DFT results

PET-MAD-S 1.6 (machine-learned potential) predicts that chalcopyrite beryllium silicon nitride ((110) biaxial strain, ε = -1%) has an average lattice thermal conductivity at room temperature of 175.9 W m-1 K-1, a basal-plane (⊥ c) lattice thermal conductivity at room temperature of 168.6 W m-1 K-1, a lattice thermal conductivity κL along c at room temperature of 190.5 W m-1 K-1 and an orientation-averaged phonon thermal conductivity at room temperature for isotopically pure material of 184.0 W m-1 K-1.
PET-MAD-S 1.6+D3(BJ) (machine-learned potential) predicts that 1T-hafnium(IV) selenide (P = 1 GPa) has an average lattice thermal conductivity at room temperature of 6.362 W m-1 K-1, a basal-plane (⊥ c) lattice thermal conductivity at room temperature of 8.263 W m-1 K-1, a lattice thermal conductivity κL along c at room temperature of 2.560 W m-1 K-1 and an orientation-averaged phonon thermal conductivity at room temperature for isotopically pure material of 6.422 W m-1 K-1.
DFT-PBEsol predicts that ordered Mg0.75Hg0.25Te (space group P-43m, no. 215) (remark: doubtful) has an average lattice thermal conductivity at room temperature of 2.066 W m-1 K-1 and an orientation-averaged phonon thermal conductivity at room temperature for isotopically pure material of 2.092 W m-1 K-1.
DFT-PBEsol predicts that Cu2PbO2 (space group C2/c, no. 15) (remark: doubtful) has an average lattice thermal conductivity at room temperature of 2.220 W m-1 K-1 and an orientation-averaged phonon thermal conductivity at room temperature for isotopically pure material of 2.229 W m-1 K-1.
PET-MAD-S 1.6 (machine-learned potential) predicts that In3AsSb2 (space group Imm2, no. 44) has an average lattice thermal conductivity at room temperature of 11.20 W m-1 K-1 and an orientation-averaged phonon thermal conductivity at room temperature for isotopically pure material of 11.23 W m-1 K-1.
DFT-PBEsol predicts that zinc-blende gallium mononitride has an average lattice thermal conductivity at room temperature of 207.0 W m-1 K-1 and an orientation-averaged phonon thermal conductivity at room temperature for isotopically pure material of 288.3 W m-1 K-1. When GaN (P63mc) is measured, the thermal conductivity is 210 W/(m K) (300 K).
DFT-r2SCAN predicts that ordered Mg0.5Zn0.5S0.5Se0.5 (space group Pmm2, no. 25) (P = 2 GPa) has an average lattice thermal conductivity at room temperature of 16.08 W m-1 K-1 and an orientation-averaged phonon thermal conductivity at room temperature for isotopically pure material of 17.07 W m-1 K-1.
DFT-PBEsol predicts that BeZn3Te4 (space group P-43m) has an average lattice thermal conductivity at room temperature of 17.84 W m-1 K-1 and an orientation-averaged phonon thermal conductivity at room temperature for isotopically pure material of 18.70 W m-1 K-1.
PET-MAD-S 1.6 (machine-learned potential) predicts that HfSiO4 (space group I41/amd) (-1% uniaxial strain along [110]) has an average lattice thermal conductivity at room temperature of 21.21 W m-1 K-1, a basal-plane (⊥ c) lattice thermal conductivity at room temperature of 19.58 W m-1 K-1, a lattice thermal conductivity κL along c at room temperature of 24.46 W m-1 K-1 and an orientation-averaged phonon thermal conductivity at room temperature for isotopically pure material of 21.38 W m-1 K-1. As measured, unstrained HfSiO4 (I41/amd) has a thermal conductivity of 13.3 W/(m K) (polycrystal, 97.6% dense, 303 K, laser flash and hot disk).
DFT-r2SCAN gives PbGe3Si8 (space group P3m1) (remark: doubtful; metallic, and in good metals electrons carry most of the heat; the lattice part leaves out scattering by electrons, so may be too high) an average lattice thermal conductivity at room temperature of 27.29 W m-1 K-1, a basal-plane (⊥ c) lattice thermal conductivity at room temperature of 37.11 W m-1 K-1 and a lattice thermal conductivity κL along c at room temperature of 7.642 W m-1 K-1.
DFT-r2SCAN predicts that NaLuTe2 (space group P-3m1, no. 164) has an average lattice thermal conductivity at room temperature of 2.292 W m-1 K-1, a basal-plane (⊥ c) lattice thermal conductivity at room temperature of 2.836 W m-1 K-1, a lattice thermal conductivity κL along c at room temperature of 1.204 W m-1 K-1 and an orientation-averaged phonon thermal conductivity at room temperature for isotopically pure material of 2.314 W m-1 K-1.
PET-MAD-S 1.6 (machine-learned potential) gives ordered Sc0.5Al0.5N (space group Pmc2_1, no. 26) (-0.75% [010] uniaxial strain) (remark: doubtful: it relaxed to a cell whose proportions differ from the given one's by over 8%) an average lattice thermal conductivity at room temperature of 51.03 W m-1 K-1 and an orientation-averaged phonon thermal conductivity at room temperature for isotopically pure material of 51.05 W m-1 K-1.
PET-OMAD-S (machine-learned potential) predicts that ordered Si0.5Sn0.5 (space group P-4m2, no. 115) has an average lattice thermal conductivity at room temperature of 9.247 W m-1 K-1, a basal-plane (⊥ c) lattice thermal conductivity at room temperature of 11.33 W m-1 K-1, a lattice thermal conductivity κL along c at room temperature of 5.085 W m-1 K-1 and an orientation-averaged phonon thermal conductivity at room temperature for isotopically pure material of 9.759 W m-1 K-1.
DFT-r2SCAN gives ordered Mg0.5Zn0.5O (space group P3m1, no. 156) (superlattice with 3/3 periodicity) an average lattice thermal conductivity at room temperature of 29.86 W m-1 K-1, a basal-plane (⊥ c) lattice thermal conductivity at room temperature of 37.87 W m-1 K-1, a lattice thermal conductivity κL along c at room temperature of 13.84 W m-1 K-1 and an orientation-averaged phonon thermal conductivity at room temperature for isotopically pure material of 32.30 W m-1 K-1.
PET-OMAD-S (machine-learned potential) gives ordered Mg0.5Cd0.5Te (space group I-42d, no. 122) an average lattice thermal conductivity at room temperature of 4.562 W m-1 K-1, a basal-plane (⊥ c) lattice thermal conductivity at room temperature of 4.537 W m-1 K-1, a lattice thermal conductivity κL along c at room temperature of 4.612 W m-1 K-1 and an orientation-averaged phonon thermal conductivity at room temperature for isotopically pure material of 4.632 W m-1 K-1.
DFT-PBEsol gives NaCl-type magnesium selenide an average lattice thermal conductivity at room temperature of 12.34 W m-1 K-1 and an orientation-averaged phonon thermal conductivity at room temperature for isotopically pure material of 12.71 W m-1 K-1.
PET-OMAD-S+D3(BJ) (machine-learned potential) predicts that Ga2S2Se (space group I41md) has an average lattice thermal conductivity at room temperature of 2.686 W m-1 K-1, a basal-plane (⊥ c) lattice thermal conductivity at room temperature of 2.547 W m-1 K-1, a lattice thermal conductivity κL along c at room temperature of 2.965 W m-1 K-1 and an orientation-averaged phonon thermal conductivity at room temperature for isotopically pure material of 2.719 W m-1 K-1.
DFT-PBEsol predicts that half-Heusler HfRhAs (space group F-43m) (remark: doubtful) has an average lattice thermal conductivity at room temperature of 18.69 W m-1 K-1 and an orientation-averaged phonon thermal conductivity at room temperature for isotopically pure material of 18.78 W m-1 K-1.
PET-OMAD-S+D3(BJ) (machine-learned potential) gives lutetium sesquioxide (space group R-3, no. 148) an average lattice thermal conductivity at room temperature of 1.862 W m-1 K-1, a basal-plane (⊥ c) lattice thermal conductivity at room temperature of 2.090 W m-1 K-1, a lattice thermal conductivity κL along c at room temperature of 1.406 W m-1 K-1 and an orientation-averaged phonon thermal conductivity at room temperature for isotopically pure material of 1.862 W m-1 K-1. Experiment gives Lu2O3 (Ia-3) a thermal conductivity of 12.5 W/(m K) (295 K). Experiment gives Lu2O3 (bixbyite, Ia-3) a thermal conductivity of 12.5 W/(m K) (303 K, undoped). Experiment gives Lu2O3 (cubic, Ia-3) a thermal conductivity of 12.5 W/(m K).
PET-OMAD-S+D3(BJ) (machine-learned potential) gives Ga5AlAs6 (space group P3m1, no. 156) an average lattice thermal conductivity at room temperature of 23.89 W m-1 K-1, a basal-plane (⊥ c) lattice thermal conductivity at room temperature of 26.13 W m-1 K-1, a lattice thermal conductivity κL along c at room temperature of 19.41 W m-1 K-1 and an orientation-averaged phonon thermal conductivity at room temperature for isotopically pure material of 24.20 W m-1 K-1.
DFT-PBEsol gives B3 beryllium selenide an average lattice thermal conductivity at room temperature of 110.0 W m-1 K-1 and an orientation-averaged phonon thermal conductivity at room temperature for isotopically pure material of 269.1 W m-1 K-1.
DFT-PBEsol gives CuPN2 (space group I-42d, no. 122) (+2.4% [001] uniaxial strain) (remark: doubtful: two programs disagree under PBEsol) an average lattice thermal conductivity at room temperature of 15.43 W m-1 K-1, a basal-plane (⊥ c) lattice thermal conductivity at room temperature of 14.24 W m-1 K-1 and an orientation-averaged phonon thermal conductivity at room temperature for isotopically pure material of 15.51 W m-1 K-1.
PET-MAD-S 1.6 (machine-learned potential) predicts that wurtzite MgO (space group P63mc) has an average lattice thermal conductivity at room temperature of 101.5 W m-1 K-1, a basal-plane (⊥ c) lattice thermal conductivity at room temperature of 93.62 W m-1 K-1, a lattice thermal conductivity κL along c at room temperature of 117.3 W m-1 K-1 and an orientation-averaged phonon thermal conductivity at room temperature for isotopically pure material of 112.1 W m-1 K-1. Experimentally, MgO (Fm-3m) has a thermal conductivity of 37.7 W/(m K) (298 K) and a thermal conductivity of 38 W/(m K) (ceramic, 298 K). Experimentally, MgO (cubic, Fm-3m) has a thermal conductivity of 37.7 W/(m K) (311 K).
DFT-r2SCAN gives zinc-blende cadmium monosulfide (space group F-43m, no. 216) (+4.5% shear deformation between [110] and [001]) (remark: doubtful: two programs disagree under PBEsol) an average lattice thermal conductivity at room temperature of 14.63 W m-1 K-1 and an orientation-averaged phonon thermal conductivity at room temperature for isotopically pure material of 15.38 W m-1 K-1. When unstrained CdS (P63mc) is measured, the thermal conductivity is 20 W/(m K) (283 K, handbook value).